First-principles data

monteponite (CdO) by PET-OMat-S (machine-learned potential) → longitudinal wave speed cL in a polycrystal 4.793 km s⁻¹, transverse elastic wave velocity in the polycrystal 2.330 km s⁻¹, ΘD (elastic) 325.8 K [experimental value: Debye temperature 450 K]
Co10NiCu (P3m1), -1.6% biaxial strain in the (0001) plane by DFT (PBE) → volume per atom 11 Å^3/atom
CuGaO₂ (R3m, #160) by DFT-LDA → near-Fermi-level density of states (DOS, window half-width ≈ 0.2 eV) 0.369 states/eV per atom, mean Fermi speed 1.718 10⁵ m/s
Ge₄Sn (I4̄m2, #119) by DFT (PBEsol) (remark: without LO-TO splitting) → highest Γ-point phonon frequency 262 cm^-1
IrCoAl2 (P4/mmm) by r2SCAN meta-GGA → net magnetization 0.1 μB per atom
C₆Si₅Sn (Cm, #8), (001) plane strained biaxially by -2% by HSE06@PBE → computed Eg (direct) 2.400 eV
Na₂O₂Pb (C2/c, #15), at the lattice parameters of Ag₂PbO₂ by SCAN (remark: doubtful) → electron band mass 0.91 m_e
Co₃P₂Zr (P6/mmm, #191) by PET-OMat-S (machine-learned potential) → shear modulus (VRH average) 77.19 GPa, VRH-averaged elastic modulus E 204.9 GPa, second-order elastic constant C11 305.4 GPa, second-order elastic constant C12 121.9 GPa, second-order elastic constant C13 143.1 GPa, second-order elastic constant C33 366.6 GPa
Ba4NiNbO8 (Cmmm) by PBE+U → net magnetization 0.1 μB per atom
alpha2-AlTi₃, [0001] axis strained uniaxially by +1% by DFT-LDA → volume per atom 16 Å^3/atom [experimental value: unstrained AlTi3 (P63/mmc): volume 16.72 Å³/atom (300 K, diffraction)]
Cu2HfWO6 (R-3) by DFT (PBEsol) → volumetric mass density 8.757 g/cm^3, mean nearest-neighbour (NN) spacing 1.960 Å, lattice parameter a 5.198 Å
Ga2S2Te (I41md) by DFT (PBE) → volume per atom 27 Å^3/atom
CO₆Si₂ (C2, #5), [010] axis strained uniaxially by +2.4% by DFT (PBE) → directionally averaged hole effective mass (harmonic mean) 2.509 m_e
ScSb3Se3Te3 (Cm) by DFT-LDA → directionally averaged hole effective mass (harmonic mean) 0.186 m_e
Pb₃S₄Sn (Cmmm, #65) by DFT (PBEsol) → maximum distance from S to its first-shell neighbors 2.967 Å
Ni₃PdSi₄ (Pm, #6), +2.4% strain along [001], no Poisson relaxation by WC → near-Fermi-level density of states (DOS, window half-width ≈ 0.2 eV) 0.288 states/eV per atom